When Y₂SiTe (R3̄m, #166) is calculated with HSE06+D3, the net magnetic moment is 0.00 μB/atom.
When the (10-11) surface of Ni15CuSi24 (P3m1) (no spin) is calculated with DFT-r2SCAN, the surface energy is 1.75 J/m2.
We ran r2SCAN+U on V₂Si₄O₁₁ (P1̄, #2) and found that its formation energy is -2.86 eV/atom.
When BeGa₂S₄ (I4̄, #82) is calculated with DFT-r2SCAN, the density is 3.41 g/cm³, the energy above competing phases is 6 meV/atom and the cohesive energy is 3.97 eV/atom.
When Mg₃Cr₈SbF₄₈ (P1̄, #2) is calculated with r2SCAN+U+rVV10, the shear modulus is 17 GPa and the Young's modulus is 41 GPa.
We ran DFT-PBEsol on Mo₃Si₄ (I4/mmm, #139) and found that its shear modulus is 172 GPa and its Young's modulus is 412 GPa.
When Sn on Te's site in Ag2MgSiTe4 (I-42m) is calculated with the study of a defect (r2SCAN+rVV10, against HSE06's band edges), the defect's formation energy in mid-gap, under the growth that favours it is 2.13 eV.
When CuCd2GaTe4 (I-42m) is calculated with DFT-HSE06, the volume is 31.4 Å³/atom.
We ran r2SCAN+rVV10, against HSE06's band edges on interstitial Br (Brᵢ) in InSiAs (Imm2, #44) and found that its defect's donor level, below the conduction-band bottom is 0.25 eV and its defect's deepest level, from the nearer band edge is 0.25 eV.
When TiV₂O₆ (Cm, #8) is calculated with DFT-HSE06, the largest atomic moment is 0.76 μB, the magnetisation is 0.00 T and the lead of parallel spins over the best other order is -5 meV per magnetic atom.
When interstitial Cl (Clᵢ) in L12 scandium trialuminide is calculated with DFT-r2SCAN, the binding energy of one added Cl atom is -3.33 eV, the volume that one added Cl atom takes up is 32.8 Å³ and the change of the cell's net moment with one Cl atom added is 0.00 μB.
When MnSn₂I₆ (C2/m, #12) is calculated with optB88-vdW, the calculated band gap is 1.64 eV.
We ran DFT-PBEsol on a dilute Os solute in YZrN2 (R-3m) and found that its heat of solution of Os is 2.90 eV, its heat of solution of Os at saturation is 2.90 eV and its change of volume by one atom of Os is -5.7 Å³.
We ran DFT-r2SCAN on Sc₅Ir₄Ge₁₀ (P4/mbm, #127) and found that its bulk modulus is 135 GPa.
We ran DFT-r2SCAN on Co₂₃Rh₂₄InAs₂₄ (Pm, #6) and found that its bulk modulus is 192 GPa.
We ran DFT-r2SCAN on Sr₂MnSi₂O₇ melilite and found that its volume is 14.2 Å³/atom. In the lab, it shows a volume of 14.21 Å³/atom (293 K, diffraction).